Calculated properties

In the lab, Sr3Co2O6 (R-3c) shows a saturation moment per atom of 0.4091 μB (powder, in a saturating field, SQUID magnetometry). Sr3Co2O6 (space group C2/m, no. 12) was studied in DFT-HSE06 (remark: the magnetic order is undecided), where its net spin moment equals 0.00 Bohr magnetons per atom. MgZr2O5 (space group Cmcm) was studied in diffusion Monte Carlo on cohesion (with LDA's fixed nodes), where its DMC cohesive energy equals 6.94 eV atom⁻¹. The (103) surface of BaPd2Sb2 (space group P4/nmm) was studied in DFT-r2SCAN, where its work function equals 3.67 eV. Experiment gives NaInTe2 (I4/mcm) a volume of 31.53 Å³/atom (diffraction). NaInTe2 (space group I4/mcm, no. 140) was studied in DFT-HSE06, where its atomic volume equals 31.6 A^3/atom. Within DFT-r2SCAN, La3BiO6 (space group P2_1/m, no. 11) is found to have a mean discharge potential against lithium with a lower cut-off of 1.5 V of 1.81 V, a capacity for lithium uptake on discharge to 1.5 V of 111 mAh/g, a ΔV/V_0 after Li uptake to a lower cutoff of 1.5 V of 20 % and a share of the capacity that could be charge-compensated by complete reduction of bismuth of 100 %. The (11-21) surface plane of LaAg2Al3 (space group P6/mmm, no. 191) was studied in DFT-r2SCAN, where its work function equals 4.03 eV. Measurements on CoSi (P213) find a formation enthalpy of -100.4 kJ/mol (298 K). CsCl-type CoSi was studied in DFT-r2SCAN, where its ΔH_f equals -0.33 eV atom⁻¹. Within r²SCAN+rVV10, TeF6 (space group Pnma) is found to have a net spin moment of 0.00 Bohr magnetons per atom. Within DD-r²SCANH with spin-orbit coupling, Au2SnSeS2 (space group Cmc2_1, no. 36) is found to have a DD-r²SCANH direct–fundamental gap difference E_g,dir − E_g of 0.05 eV. Within DFT-HSE06, MnWO4 (space group P2/c) is found to have a calculated energy band gap of 3.17 eV. Within DFT-r2SCAN, the (331) surface plane of NaLi2Bi (space group Fm-3m, no. 225) is found to have a γ_surf of 0.49 J m⁻². Si2N3H (space group Cmc2_1, no. 36) was studied in r²SCAN+rVV10 (remark: without LO-TO splitting), where its maximum zone-center phonon frequency (no LO-TO splitting) equals 3446 cm^-1. Within r²SCAN+rVV10, CsAuTe (space group Pmma, no. 51) is found to have a ρ of 6.51 g/cm³, an E_hull (compound itself excluded from the hull) of -57 meV atom⁻¹ and an atomisation energy per atom of 3.16 eV atom⁻¹. Cu6CdO8 (space group Fm-3m, no. 225) was studied in DFT-r2SCAN (remark: the magnetic order is undecided), where its site magnetic moment (max.) equals 0.45 μ_B, its saturation magnetization equals 0.11 T, its magnitude of the spin polarization at the Fermi level equals 28 % and its energy change from FM to the most stable non-FM ordering equals -8 meV per magnetic atom. Within r²SCAN, harmonic, MgZr2H6 (space group R-3m, no. 166) (element: H) is found to have a 1D u_rms(H) at 298 K (r2SCAN) of 0.135 Å. Within DFT-r2SCAN, Ti5TaCo4 (space group P4/mmm, no. 123) is found to have a shear modulus of elasticity of 79 GPa and a modulus of elasticity of 202 GPa.